Simulation summary

r2SCAN+rVV10 predicts that rock-salt NdSe has a formation energy of -2.14 eV/atom. When it is measured, the formation enthalpy is -409.9 kJ/mol (single crystal, 298.15 K, derived from atomisation enthalpy, Knudsen effusion mass spectrometry).
r²SCAN predicts that B2 HfCo (no spin) has a formation energy of -0.23 eV/atom. In experiments on HfCo (Pm-3m), the formation enthalpy is -85.7 kJ/mol (by direct synthesis calorimetry).
r²SCAN gives rhombohedral Ti₃PtC (titanium platinum carbide) (#167) a formation energy of -0.94 eV/atom.
r2SCAN+rVV10 gives hexagonal ErInO₃ a formation energy of -2.96 eV/atom.
r²SCAN gives Sc6SbSe3 (P21/m) a formation energy of -1.28 eV/atom.
r²SCAN gives rhombohedral Sr₆Rh₅O₁₅ (strontium rhodium oxide) (#155) a formation energy of -2.00 eV/atom.
r²SCAN predicts that rhombohedral Cr₂Rh₂C (chromium rhodium carbide) (#166) has a formation energy of -0.03 eV/atom.
r2SCAN+rVV10 gives monoclinic CsAsTe₂ (#15) a formation energy of -0.50 eV/atom.
r²SCAN predicts that Lu8CrGe3O20 (P1) has a formation energy of -3.15 eV/atom.
r²SCAN gives AsTeS2 (P1) a formation energy of -0.07 eV/atom.
r²SCAN gives SrNiGe2 (Cmcm) a formation energy of -0.55 eV/atom.
r²SCAN predicts that tetragonal LaRhGe₃ (lanthanum rhodium germanide) (#107) has a formation energy of -0.80 eV/atom.
r²SCAN predicts that Ba2Ti11O24 (P1) has a formation energy of -3.34 eV/atom.
r2SCAN+rVV10 predicts that triclinic intermetallic Ca₃InSn₃ (#2) has a formation energy of -0.66 eV/atom.
r²SCAN gives triclinic Pb₁₆FeZr₁₅O₄₈ (lead iron zirconium oxide) (#1) a formation energy of -2.62 eV/atom.
r²SCAN predicts that tetragonal intermetallic Ti₂TaTl (#123) has a formation energy of -0.04 eV/atom.
r²SCAN gives hexagonal Fe₅Si₃ (iron silicide) (#193) a formation energy of -0.24 eV/atom. When Fe5Si3 (P63/mcm) is measured, the formation enthalpy is -245 kJ/mol, or -0.317 eV/atom (298 K).
r2SCAN+rVV10 gives rhombohedral La₄BrCl₃ (#166) a formation energy of -1.83 eV/atom.
HSE gives zinc-blende ZnSe a formation energy of -0.88 eV/atom. In the lab, it shows a formation enthalpy of -38 kcal/mol (298 K).
r²SCAN predicts that HfNbSn (Cmce) has a formation energy of -0.35 eV/atom.
GGA-PBEsol predicts that rhombohedral ZrTiC₂ (zirconium titanium carbide) (#166) has a formation energy of -0.85 eV/atom.
r²SCAN gives rhombohedral Th₅C₄ (thorium carbide) (#166) a formation energy of -0.39 eV/atom.
r2SCAN+rVV10 predicts that monoclinic CaGa₄O₇ (calcium gallium oxide) (#15) has a formation energy of -2.34 eV/atom.
r²SCAN gives triclinic Ba₃NbO₆ (barium niobium oxide) (#1) a formation energy of -2.86 eV/atom.
r2SCAN+rVV10 predicts that trigonal Ca₉Sn₃O₂ (calcium tin oxide) (#164) has a formation energy of -1.47 eV/atom.
r2SCAN+rVV10 predicts that tetragonal CdZn₄TeSe₄ (#119) has a formation energy of -0.73 eV/atom.
r2SCAN+rVV10 gives tetragonal Mg₂GeSe₄ (#82) a formation energy of -0.92 eV/atom.
r²SCAN predicts that tetragonal La₄BiTe₃ (lanthanum bismuth telluride) (#139) has a formation energy of -1.72 eV/atom.
r²SCAN predicts that monoclinic Sc₃Te₂S₂ (#12) has a formation energy of -1.79 eV/atom.
r²SCAN gives tetragonal HfNbC₂ (hafnium niobium carbide) (#123) a formation energy of -0.86 eV/atom.
r²SCAN gives GdBN2 (R-3c) a formation energy of -1.59 eV/atom.
r²SCAN predicts that monoclinic Zr₂NiGe₂ (zirconium nickel germanide) (#12) has a formation energy of -0.84 eV/atom.